crystal, space group, system, theory, remark, result, lab value
Ba2K5Sb3, -, "thin film exposing the (100) face, about 9 Å thick (on the ordered crystal's own axes), with Na for the outermost K", PBEsol, -, electron work function 2.75 eV, -
ZnBeO2 (11-20), P3m1, 4.5 Å film, optB86b-vdW, -, electron affinity χ 3.80 eV, -
Nb2V2CN3, P1, "neutral N vacancy (next to 2 Nb and 4 V), 32-atom cell", PBE, -, mean outward NN displacement Δr around the defect 0.039 angstrom; max. displacement of host atoms 0.133 angstrom, -
GeSi5N8, Pm, "neutral N vacancy (site 5 of 8), 28-atom cell", PBE, doubtful, net spin magnetic moment per cell 0.423 Bohr magnetons; maximum spin magnetic moment on a single atom 0.118 Bohr magnetons, -
AlAg, Pmmn, "neutral Al vacancy, under -1.2% of biaxial strain in the (010) plane, 32-atom cell, Ag-rich", r²SCAN, doubtful: it includes the strain energy of another functional's geometry, E_f 0.59 eV, -
Y2TaNbO8, C2, "La substituting for Y (site 2 of 2), 1 in 4", rSCAN, doubtful: it includes the strain energy of another functional's geometry, substitution energy E_sub 0.47 eV, -
LaCo2B2, I4/mmm, "neutral La-on-Co antisite, 25-atom cell, from the pure elements", PET-OMat-S (machine-learned potential), -, E_f 6.42 eV, -
Mg5CdSe4S2, Cm, -, r²SCAN, -, mean bond length at the Cd site for 4-fold coordination 2.607 angstrom; mean bond length at the Mg site for 4-fold coordination 2.534 angstrom, -
AgNO2, Imm2, -, rVV10, -, average volume per atom 13.6 Å³ per atom, volume = 14.10 Å³/atom (diffraction)
Sc2In2GaN5, Cm, "C substituting for N (site 4 of 5), 1 in 15", PW91, -, net spin magnetic moment per cell 0.998 Bohr magnetons; maximum spin magnetic moment on a single atom 0.419 Bohr magnetons, -
rock salt BiLu (001), -, 9.2 Å film, PBEsol, -, electron work function 3.92 eV, -
beta-tin Si, I4_1/amd, "neutral single vacancy, 32-atom cell, from the pure elements", PET-OMAD-S (machine-learned potential), -, E_f 1.15 eV, Si (Fd-3m): vacancy formation energy = 3.6 eV (error 0.2 eV)
MnCo2Ti, Fm-3m, -, LDA, doubtful, "near-Fermi-level density of states (DOS, window half-width ≈ 0.4 eV) 0.756 states/eV per atom", -
La5YO9, Cm, "N substituting for O (site 1 of 9), 1 in 18", r²SCAN, doubtful: it includes the strain energy of another functional's geometry, substitution energy E_sub 5.62 eV, -
Mo3Sb7, Im-3m, "Cd substituting for Sb (7-fold site), 3.57% Cd", PBEsol, -, cell length a 9.533 angstrom; average distance from the dopant site to its 7 nearest neighbors 3.052 angstrom; relative change in mean atomic volume -0.235 %, -
GaInSb2, I-42d, -, PET-OMAD-S (machine-learned potential), -, elastic stiffness constant C44 29.17 GPa; Hill-averaged Poisson ratio 0.289; empirically estimated Vickers hardness 3.302 GPa; polycrystalline longitudinal elastic wave velocity vl 3.610 km/s; aggregate shear-wave velocity VS 1.966 km/s; θD from elastic constants 206.9 K, -